Calculated properties

PET-MAD-S 1.6 (machine-learned potential) predicts that hafnium zirconium niobium nitride (HfZr2NbN4) (#187) (remark: without LO-TO splitting) has a highest Γ-point phonon frequency of 664 1/cm.

DFT-PBEsol gives FeSi-type PdAl (remark: without LO-TO splitting) a highest Γ-point phonon frequency of 345 1/cm.

PET-OMat-S (machine-learned potential) gives molybdenum tantalum tungsten nitride (Mo2TaWN2) (#99) (remark: without LO-TO splitting) a highest Γ-point phonon frequency of 591 1/cm.

DFT-PBEsol predicts that cesium mercury bromide (CsHgBr3) (#221) (remark: without LO-TO splitting) has a highest Γ-point phonon frequency of 150 1/cm.

DFT-PBEsol predicts that fluorite-type cobalt disilicide (#225) (remark: without LO-TO splitting) has a highest Γ-point phonon frequency of 343 1/cm.

MACE-MPA-0 (machine-learned potential) predicts that A15 V3Sn (remark: without LO-TO splitting) has a highest Γ-point phonon frequency of 201 1/cm.

DFT-PBE predicts that rock-salt magnesium selenide (remark: without LO-TO splitting) has a highest Γ-point phonon frequency of 174 1/cm.

DFT-r2SCAN predicts that molybdenum monoboride (#63) (at the lattice parameters of NbB) (remark: without LO-TO splitting) has a highest Γ-point phonon frequency of 596 1/cm.

PET-OMAD-S (machine-learned potential) gives titanium tungsten aluminum carbide (TiWAlC) (#187) (remark: without LO-TO splitting) a highest Γ-point phonon frequency of 693 1/cm.

DFT-PBEsol gives intermetallic TiTaRuAl (#99) (remark: without LO-TO splitting) a highest Γ-point phonon frequency of 290 1/cm.

DFT-r2SCAN predicts that titanium tantalum germanide (TiTaGe2) (#47) (remark: without LO-TO splitting) has a highest Γ-point phonon frequency of 221 1/cm.

DFT-PBEsol predicts that B1 quicklime (remark: without LO-TO splitting) has a highest Γ-point phonon frequency of 275 1/cm. Measurements on it find a highest zone-centre phonon of 295 cm⁻¹ (infrared dielectric response).

DFT-PBEsol predicts that RuIr (P-6m2) (remark: without LO-TO splitting) has a highest Γ-point phonon frequency of 230 1/cm.

PET-OMAD-S (machine-learned potential) gives γ′-TaCo3 (remark: without LO-TO splitting) a highest Γ-point phonon frequency of 262 1/cm.

DFT-PBEsol gives NiAs-type titanium arsenide (remark: without LO-TO splitting) a highest Γ-point phonon frequency of 283 1/cm.

DFT-r2SCAN predicts that TaRuGe (P4/nmm) (remark: without LO-TO splitting) has a highest Γ-point phonon frequency of 270 1/cm.

DFT-PBEsol gives TiAgAl2 (P4/mmm) (remark: without LO-TO splitting) a highest Γ-point phonon frequency of 337 1/cm.

DFT-r2SCAN gives A15 V3Pt (#223) (remark: without LO-TO splitting) a highest Γ-point phonon frequency of 277 1/cm.

PBE+D3(BJ) predicts that CdCl2 (R-3m) (remark: without LO-TO splitting) has a highest Γ-point phonon frequency of 222 1/cm.

PET-OMat-S (machine-learned potential) gives titanium tantalum nitride (TiTaN) (#156) (remark: without LO-TO splitting) a highest Γ-point phonon frequency of 546 1/cm.

DFT-PBEsol predicts that dicalcium nitride (#166) ((0001)-plane biaxial strain: -1.5%) (remark: without LO-TO splitting) has a highest Γ-point phonon frequency of 426 1/cm.

DFT-PBEsol predicts that platinum gallium phosphide (Pt5GaP) (#123) (remark: without LO-TO splitting) has a highest Γ-point phonon frequency of 364 1/cm.

PET-OMat-S (machine-learned potential) gives ordered Ta0.5Nb0.5Al (#225) (at the lattice parameters of TaNbMo2) (remark: without LO-TO splitting) a highest Γ-point phonon frequency of 289 1/cm.

DFT-PBEsol predicts that BeCdSeTe (#25) (remark: without LO-TO splitting) has a highest Γ-point phonon frequency of 464 1/cm.